Calculated properties

* BaRhAgAs2 (space group I-4m2), biaxially strained by +1.5% in the (001) plane: SevenNet-l3i5 (machine-learned potential) total energy per atom referenced to zero strain 1.322 meV/atom, average in-plane stress (tensile positive) 0.623 GPa
* Cd5ZnS3Se3 (space group P3m1): DFT (LDA) electron band mass 0.08 m0
* Mn2PtPd (space group Pmmm): DFT-PBEsol largest on-site spin moment 3.536 μ_B; vs experiment: Mn2PtPd (L1_0 (CuAu-I type), Pt/Pd disordered, P4/mmm): ordered moment 4.093 μB (for Mn, 296 K, neutron powder diffraction)
* ordered Ge0.25Si0.75O2 (space group P-4), biaxially strained by +1.5% in the (001) plane: PET-MAD-S 1.6 (machine-learned potential) V/N 15.5 Å^3/atom
* Ge5SiN8 (space group Pm): PET-MAD-S 1.6 (machine-learned potential) V/N 12.0 Å^3/atom
* PbSi5C6 (space group P3m1): GFN1-xTB (tight binding) hole effective mass mh* harmonically averaged over directions 1.546 m0
* CuNbO3 (space group Cmcm): DFT-PBEsol volumetric mass density 6.269 g/cc, mean NN distance 2.016 Å, lattice parameter a 7.437 Å, b 7.616 Å, c-axis lattice parameter 7.648 Å, first-shell ⟨d⟩ at the Cu site 2.453 Å
* RuNi3Si4 (space group Pm), biaxially strained by +0.5% in the (001) plane: DFT-PBE longest Si bond length in the first coordination shell 2.648 Å, perpendicular strain ε⊥ along the (001) normal -0.415 %
* SnReSe4 (space group P2/m): rev-vdW-DF2 formation energy -0.18 eV per atom
* CdMnTe2 (space group R3m): DFT (r2SCAN) (remark: not the ground state; doubtful: it includes the strain energy of another functional's geometry) formation energy -0.55 eV per atom
* TiNb2TaSi4 (space group Pmm2): DFT-PBEsol longest Si bond length in the first coordination shell 2.953 Å
* ordered CdS0.25Se0.5Te0.25 (space group P3m1), biaxially strained by +1% in the (0001) plane: TASK theoretical electronic band gap 1.47 eV
* ordered Hf0.25Zr0.75O2 (space group P-4m2): SevenNet-l3i5+D3(BJ) (machine-learned potential) V/N 11.4 Å^3/atom
* ordered Ge0.75Si0.25 (space group P-4m2), [100] axis strained uniaxially by -1.5%: GFN1-xTB (tight binding) total energy per atom referenced to zero strain 1.710 meV/atom, applied uniaxial stress (σ > 0 for tension) -1.538 GPa
* PdVGeSi (space group Pm), on the lattice of PdNiGeSi: DFT-PBE D(E) averaged from about 0.2 eV below to about 0.2 eV above EF 0.591 states/eV per atom
* ordered InTe0.5Se0.5 (space group P4/mmm): DFT (r2SCAN) lattice parameter a 3.706 Å, c-axis lattice parameter 7.618 Å, volumetric mass density 6.922 g/cc, mean NN distance 3.198 Å, shortest center-to-vertex distance in the In coordination polyhedron 3.155 Å, longest In bond length in the first coordination shell 3.706 Å
* BAlAsSb (space group P3m1): PBE+D4 (remark: without LO-TO splitting) highest phonon wavenumber at q = 0 (without LO–TO splitting) 588 cm-1
* Ti2AlN (space group P63/mmc): DFT-PBEsol D(E) averaged from about 0.2 eV below to about 0.2 eV above EF 0.462 states/eV per atom
* Fe2Co2PtAu3 (space group P4mm): DFT-PBE V/N 14.6 Å^3/atom
* Sn4S3Se5 (space group Cm): r²SCAN+D3(BJ)-ATM (remark: doubtful) electron band mass 0.31 m0
* cobalt monoselenide (space group P63/mmc), [0001] axis strained uniaxially by +1%: DFT-PBEsol lattice parameter a 3.544 Å, c-axis lattice parameter 5.166 Å, volumetric mass density 8.152 g/cc, mean NN distance 2.420 Å, shortest center-to-vertex distance in the Co coordination polyhedron 2.420 Å, longest Co bond length in the first coordination shell 2.583 Å; vs experiment: unstrained CoSe (NiAs type, P63/mmc): a = 3.61, c = 5.28 Å (composition may deviate from nominal); unstrained CoSe (hexagonal, P63/mmc): density 7.65 g/cm³ (298 K)
* Ga-jadeite (NaGaSi2O6), [100] axis strained uniaxially by +0.75%: HSE06@PBE theoretical Eg^dir 5.970 eV
* CuAu-ordered GaAs0.5P0.5: DFT-PBE lowest ω_opt(Γ) (< 0 if imaginary) 87.08 cm-1
* Ag2TiWS6 (space group R3): MACE-MPA-0 (machine-learned potential) lowest ω_opt(Γ) (< 0 if imaginary) 39.37 cm-1